DFT results

1. (010) CaAg2Bi2 surface (space group Cmcm): DFT-r2SCAN (remark: on the Ca side of (010), N next to Ca, H to Bi and Ca) r2SCAN activation energy for dissociation of adsorbed NH3 1.89 eV, energy barrier for dissociating gaseous NH3 on the surface (r²SCAN) 1.12 eV, transition-state (TS) energy for NH3 splitting at the r2SCAN level 1.119 eV
2. Ti5MnCo6 (space group Immm): DFT-r2SCAN maximum local moment m_max 3.59 μB, saturation magnetization 0.64 T, absolute spin polarisation at the Fermi level 63 %, energetic preference for ferromagnetism over the lowest-lying alternative ordering 35 meV per magnetic atom
3. HfZr3 (space group P63/mmc), (20-21) surface: DFT-r2SCAN (remark: on (20−21), next to Hf and Zr) r2SCAN final-state (FS) energy of H2 split into neighbouring adsorbates -2.02 eV
4. AgInS2 (space group Pna21), (010) surface: DFT-r2SCAN surface energy σ 0.42 J/m2
5. Sr2TeF2 (space group I4/mmm), start: r²SCAN: GW (G₀W₀@r²SCAN) calculated band gap 4.16 eV
6. (100) Sr3SnO5 surface (space group I4/mcm): r²SCAN+rVV10 (remark: a learned potential puts a cut that couldn't be used 0.15 J/m² lower; the crystal distorts in a learned potential) semilocal EA 0.22 eV, ionisation potential from a semi-local functional 1.89 eV
7. Na3CaTbMo4O16 (space group P-1): DFT-HSE06 (remark: 4f levels left out) calculated lowest direct bandgap 5.33 eV
8. ordered Mg0.25Cd0.75S (space group P-43m), P dopant on a S site: r²SCAN+rVV10, against HSE06's band edges acceptor transition level relative to the valence band maximum 1.24 eV, depth ΔE of the deepest defect level from the closer of E_c and E_v 1.24 eV
9. BaAg2F4 (space group Pnma): DFT-r2SCAN atomic volume 16.1 Å^3/atom
10. CuBS2 (space group I-42d): DFT-HSE06 calculated band gap 2.74 eV; vs measured: band gap = 3.61 eV (powder, UV-Vis diffuse reflectance)
11. zinc-blende NaCl: TDDFT on the F centre (PBE0, in an embedded cluster) TDDFT ⟨E_abs⟩ of the F center 2.69 eV, TD-DFT energy of the lowest component of the F-centre absorption band 2.69 eV, TD-DFT splitting of the F-centre absorption band 0.00 eV
12. Ca4IrO6 (space group R-3c): r²SCAN+rVV10 (remark: the magnetic order is undecided) maximum local moment m_max 0.45 μB, saturation magnetization 0.08 T, energetic preference for ferromagnetism over the lowest-lying alternative ordering 4 meV per magnetic atom; vs measured: ordered moment = 0.42 μB (for Ir, taking the moments' arrangement from a calculation, at 4 K, by neutron diffraction, on a powder)
13. La3CuSiS7 (space group P6_3): DFT-HSE06 calculated lowest direct bandgap 2.81 eV, calculated electronic band gap E_g with SOC included 2.65 eV
14. Ag2HgSI2 (space group Cmc21), (100) surface: r²SCAN+rVV10 surface energy σ 0.23 J/m2
15. ordered Mg0.5Cd0.5Se (space group P-4m2): G₀W₀@r²SCAN one-shot GW band gap 3.08 eV
16. MgNiGeO4 (space group Imma), (001) surface: r²SCAN+U VBM depth below vacuum 6.98 eV